First-principles data

PET-MAD-S 1.6 (machine-learned potential) gives BaSrMg (space group Imma) an average volume per atom of 46.7 Å3/atom.

optPBE-vdW gives monoclinic HfCuAl2 (space group No. 12) an average volume per atom of 16.3 Å3/atom.

SevenNet-l3i5+D3(BJ) (machine-learned potential) gives CsGeF3 (space group P21/m) an average volume per atom of 22.8 Å3/atom.

HSE06+D3(BJ) gives monoclinic HSbS2 (space group No. 12) an average volume per atom of 19.6 Å3/atom.

rev-vdW-DF2 gives 3R-MoSSe (space group R3m) (-1.5% biaxial strain in the (0001) plane) an average volume per atom of 18.7 Å3/atom.

r²SCAN predicts that trigonal TiCrSi3C5 (space group No. 156) has an average volume per atom of 11.1 Å3/atom.

r²SCAN predicts that La2O (space group P63mc) has an average volume per atom of 26.0 Å3/atom.

LDA gives 2H-WSe2 (-3% [0001] uniaxial strain) an average volume per atom of 19.0 Å3/atom. As measured, unstrained WSe2 (P63/mmc) has a volume of 20.15 Å³/atom (diffraction).

SevenNet-0 (machine-learned potential) gives tetragonal Na3TaS4 (space group No. 121) an average volume per atom of 28.8 Å3/atom.

GGA-PBEsol gives zinc blende BeS (space group No. 216) (+2% (110) biaxial strain) an average volume per atom of 14.6 Å3/atom.

r²SCAN predicts that monoclinic Pb2Sn2Se2TeS (space group No. 8) has an average volume per atom of 29.3 Å3/atom.

r2SCAN-L gives anatase HfO2 (under 12 GPa) an average volume per atom of 13.1 Å3/atom. When HfO2 (P21/c) at ambient pressure is measured, the volume is 11.53 Å³/atom (diffraction).

GGA-PBEsol gives orthorhombic Cu2ZnSiSe2Te2 (space group No. 42) (-2% [001] uniaxial strain) an average volume per atom of 23.2 Å3/atom.

r²SCAN gives tetragonal LaGe2NbO8 (space group No. 82) an average volume per atom of 11.4 Å3/atom.

Stillinger-Weber (force field) gives Zn5S4Se (space group R3m) an average volume per atom of 20.4 Å3/atom.

HSE gives tetragonal BaSrNi2Si2 (space group No. 99) an average volume per atom of 25.1 Å3/atom.

MS2 gives orthorhombic PtAu (space group No. 59) an average volume per atom of 15.8 Å3/atom.

LDA gives orthorhombic In4AlP4Sb (space group No. 44) an average volume per atom of 25.4 Å3/atom.

GGA-PBEsol gives tetragonal Ta2RuNi (space group No. 123) an average volume per atom of 14.7 Å3/atom.

GGA-PBEsol predicts that rhombohedral HgGa2Se2 (space group No. 166) has an average volume per atom of 26.3 Å3/atom.

r2SCAN+SOC gives tetragonal TaNbCu2Si4 (space group No. 99) an average volume per atom of 13.9 Å3/atom.

optB88-vdW gives orthorhombic Ge2Si (space group No. 44) an average volume per atom of 22.9 Å3/atom.

r²SCAN gives tetragonal CaLa2Zn3 (space group No. 123) an average volume per atom of 25.9 Å3/atom.

HSE gives Al5B2P2N5 (space group R3m) an average volume per atom of 10.9 Å3/atom.